formula  symmetry  case  method  remark  result  lab value
tetragonal Ge2 Ni2 Y1  P4/nmm, tetragonal  -  r²SCAN+rVV10  -  DOS near EF (about ±0.4 eV) 0.514 states/eV per atom  -
YNiPtB2C  Cmme  1 + 1 superlattice  PBEsol  -  DOS near EF (about ±0.4 eV) 0.371 states/eV per atom  -
orthorhombic Rh1 Zr1  Cmmm, orthorhombic  -  BEEF-vdW  -  DOS near EF (about ±0.4 eV) 0.986 states/eV per atom  -
Cr2CoB2  Immm  -  PBEsol  -  DOS near EF (about ±0.4 eV) 0.745 states/eV per atom  -
hexagonal In1 Sc1 Te2  P-6m2, hexagonal  4/4 SL  LDA  -  DOS near EF (about ±0.4 eV) 0.435 states/eV per atom  -
hexagonal WC  P-6m2  -  WC  -  DOS near EF (about ±0.4 eV) 0.163 states/eV per atom  -
D03 Fe3Ge  -  -  r2SCAN  -  DOS near EF (about ±0.4 eV) 0.730 states/eV per atom; spin polarization near EF -44.62 %; max. atomic spin moment ms 2.603 μ_B  Fe3Ge (Pm-3m): ordered moment = 2.2 μB (for Fe, by magnetisation measurements)
WPtRhCo  Pma2  2 + 2 superlattice  HISS  -  DOS near EF (about ±0.4 eV) 0.434 states/eV per atom; spin polarization near EF 5.68 %; max. atomic spin moment ms 2.197 μ_B  -
Pt3Rh3Mg4In2  P4/mmm  1 + 1 superlattice  rMS-RPBEl  doubtful  DOS near EF (about ±0.4 eV) 0.259 states/eV per atom  -
orthorhombic N1 Zn1 Zr2  Cmcm, orthorhombic  -  r2SCAN  -  DOS near EF (about ±0.4 eV) 0.420 states/eV per atom  -
orthorhombic Ge1 Hf1  Pnma, orthorhombic  -  HSE06  -  DOS near EF (about ±0.4 eV) 0.218 states/eV per atom  -
rhombohedral Al2 P1 Sb1  R-3m, rhombohedral  -  PBEsol  -  DOS near EF (about ±0.4 eV) 0.362 states/eV per atom  -
orthorhombic Al1 Ca2 Pt2  Immm, orthorhombic  -  r²SCAN-L  -  DOS near EF (about ±0.4 eV) 0.425 states/eV per atom  -
orthorhombic Au2 Pd1 Se1  Cmcm, orthorhombic  -  TPSS  -  DOS near EF (about ±0.4 eV) 0.367 states/eV per atom  -
orthorhombic Mg1 Pt2 Si2  Cmcm, orthorhombic  -  HSE06  -  DOS near EF (about ±0.4 eV) 0.195 states/eV per atom  -
tetragonal Al4 Gd1 In2 Y1  P4/mmm, tetragonal  1/1 SL  r2SCAN  -  DOS near EF (about ±0.4 eV) 0.339 states/eV per atom; spin polarization near EF -8.16 %; max. atomic spin moment ms 6.853 μ_B  -
tetragonal In1 Sn1  P4/mmm, tetragonal  1/1 SL  WC  -  DOS near EF (about ±0.4 eV) 0.493 states/eV per atom  -
rhombohedral Ag3 Mg3 Pt2  R-3m, rhombohedral  1/1 SL  rSCAN  -  DOS near EF (about ±0.4 eV) 0.343 states/eV per atom  -
D022 TaAl3  -  -  PBEsol  -  DOS near EF (about ±0.4 eV) 0.193 states/eV per atom  -
ScCo2AlGa  Cmmm  1 + 1 superlattice  HSE06  -  DOS near EF (about ±0.4 eV) 0.403 states/eV per atom  -
HfTiCSi  Pm  -  PBEsol  -  DOS near EF (about ±0.4 eV) 0.414 states/eV per atom  -
D019 Ti3Sn  -  -  SCAN  -  DOS near EF (about ±0.4 eV) 1.124 states/eV per atom  -
Ta2NbMo3  R-3m  -  PBEsol  -  DOS near EF (about ±0.4 eV) 0.805 states/eV per atom  -
MgCdTe2  P4/mmm  1 + 1 superlattice  r2SCAN  -  DOS near EF (about ±0.4 eV) 0.295 states/eV per atom  -